Computed values

With DFT-LDA, we obtain for a sheet of CdCl₂ (R3̄m) (1 monolayer) an electron affinity (EA) of 4.44 eV.

Calculations on the diamond-cubic Ge (0 0 1) surface (Fd3̄m) (8.6-Å-thick slab passivated with hydrogen) with SevenNet-0 (machine-learned potential) yield a surface energy referenced to the bulk and molecular H₂ of 0.368 J m⁻².

Calculations on ordered In₀.₅Al₁.₅O₃ (R3) with DFT (PBE) yield a cell volume per atom of 9.7 Å3/atom.

Calculations on the (11-20) surface of LiNbS3 (R3c) (6.3 Å film) with HSE06@PBE yield an electron affinity (EA) of 4.46 eV.

Calculations on a neutral silicon vacancy (site 2 of 3) in ordered Ge₀.₂₅Si₀.₇₅O₂ (Pmmm) (36-site supercell, all Δμ = 0 relative to the elemental phases) with PW91 (remark: doubtful: it includes the strain energy of another functional's geometry) yield a formation energy E_f of 13.45 eV.

Calculations on delafossite CuInO₂ with SevenNet-0 (machine-learned potential) yield a cell volume per atom of 14.2 Å3/atom. Experiment gives it a volume of 13.60 Å³/atom (diffraction).

Calculations on a neutral zirconium vacancy in B1 ZrN (supercell of 32 atoms, under zirconium-rich conditions) with DFT (PBE) yield a formation energy E_f of 3.00 eV.

With PET-OMAD-S (machine-learned potential), we obtain for the AgAu (1 0 1) surface (P4/mmm) (film 9.4 angstroms in thickness) a surface energy γ of 0.99 J m⁻².

Calculations on Sb substituting for Zn in AlGaZnO4 (Imma) (1 in 4) with PBE0 (remark: doubtful) yield a total spin moment per cell of 0.500 μ_B and a maximum site-projected spin moment of 0.056 μ_B.

Calculations on a sheet of Ge2BiSb3Te8 (Pm) (2 layers) with rev-vdW-DF2 (remark: doubtful) yield a vacuum work function of 4.44 eV.

With HSE06@PBE, we obtain for fluorite-type SrF₂ a calculated minimum direct band gap of 9.488 eV.

With MS2, we obtain for Cl substituting for S in a sheet of MoS2 (12.5% Cl) (remark: doubtful: the moment doesn't fit the electron count, so bands are partly filled on this k-mesh) a total spin moment per cell of 0.508 μ_B and a maximum site-projected spin moment of 0.170 μ_B.

Calculations on Y2O2Se (I4/mmm) with TASK yield a hole effective mass m_h* harmonically averaged over directions of 0.597 m₀.

Calculations on the rhombohedral Ni₃C (101̄0) surface (film 6.5 angstroms in thickness) with PET-OMat-S (machine-learned potential) yield a surface energy γ of 2.20 J m⁻².

Calculations on a sheet of PtS₂ (P3̄m1) (2 ML) with optB88-vdW yield an ionization potential (IP) of 5.99 eV.

With PBE+D3(BJ), we obtain for a sheet of MoSSe (P3̄m1) (3 ML) (remark: doubtful) an electron affinity (EA) of 4.58 eV.

With DFT (PBE), we obtain for the HgCd₂S₂Se (112̄0) surface (P3m1) (film 8.5 angstroms in thickness) an ionization potential (IP) of 5.75 eV.

With DFT (PBEsol), we obtain for the (11-20) surface of InGaO3 (R3c) (7.9 Å film) a surface energy γ of 1.28 J m⁻².

With PBE+D3(BJ), we obtain for a sheet of TaVO₅ (P2₁/m) (1 monolayer) a cleavage energy of 0.42 J m⁻².

Calculations on a sheet of InS (P6₃/mmc) (3 ML) with PBE0@PBE yield a calculated band gap of 2.50 eV. In the lab, bulk InS (orthorhombic, Pnnm) shows a band gap of 1.9 eV.

Calculations on the LaAuAl₃ (1 0 0) surface (I4mm) (film 6.5 angstroms in thickness) with DFT (PBEsol) yield a mean nearest-neighbour distance of 2.695 Å, a distance between the top and bottom atomic planes of the slab of 4.592 Å and a closest atom–atom distance of 2.459 Å.

With DFT (PBEsol), we obtain for a (110) film of FeRh (approx. thickness 10 Å, Al instead of the outermost Fe) a vacuum work function of 4.88 eV.

Calculations on ordered Ga₀.₅In₀.₅Sb (P3m1) with DFT (PBE) (remark: doubtful) yield a G_Hill of 21.48 GPa, a VRH Young's modulus of 54.78 GPa, an elastic tensor component C11 of 69.15 GPa, an elastic tensor component C12 of 28.75 GPa, an elastic tensor component C13 of 20.90 GPa and an elastic tensor component C33 of 87.08 GPa.

With HSE06 hybrid DFT, we obtain for a (10-10) film of CdSe (about 8 Å thick) an electron affinity (EA) of 4.08 eV.

With HSE06 hybrid DFT, we obtain for N substituting for O in anatase-type SnO2 (I41/amd) (1 in 20) a calculated largest eigenvalue gap in the neighborhood of the Fermi level of 2.959 eV, a calculated HOMO-LUMO gap of 2.959 eV, a total spin moment per cell of 1 μ_B and a maximum site-projected spin moment of 0.735 μ_B. In the lab, undoped SnO2 (rutile, P42/mnm) shows a band gap of 3.8 eV (powder, UV-vis-NIR diffuse reflectance).

With r2SCAN meta-GGA, we obtain for a strontium atom occupying an yttrium lattice site (site 1 of 2) in LaY₂AlO₆ (R3) (substituted fraction x = 1/6) a ΔE_sub of 4.58 eV.

Calculations on the wurtzite AlP (101̄0) surface (film 6.7 angstroms in thickness) with HSE06 hybrid DFT yield a calculated band gap of 2.60 eV. When bulk AlP (phase not stated) is measured, the band gap is 2.45 eV (approximate).

Calculations on ordered Hf₀.₂Zr₀.₈O₂ (I4/m) with MACE-MPA-0 (machine-learned potential) yield a lowest optical phonon frequency at Γ (imaginary shown as negative) of 91.68 cm^-1.

With PBE+D3(BJ), we obtain for InGaSe2 (R3m) a hole effective mass m_h* harmonically averaged over directions of 0.129 m₀.

Calculations on Sn6Ge2SSe5Te2 (Pm) with HSE06@PBE yield a calculated band gap of 0.85 eV.

Calculations on the (10-10) surface of C14 Mg2Y (P63/mmc) (5.2 Å film) with DFT (PBE) yield a density of states within about 0.2 eV of the Fermi energy of 1.226 states/eV per atom.

With revTPSS, we obtain for a neutral Si vacancy (site 2 of 5) in SnSi5C4Ge2 (P1) (24-atom cell, from the pure elements) (remark: doubtful: it includes the strain energy of another functional's geometry) a formation energy E_f of -0.63 eV.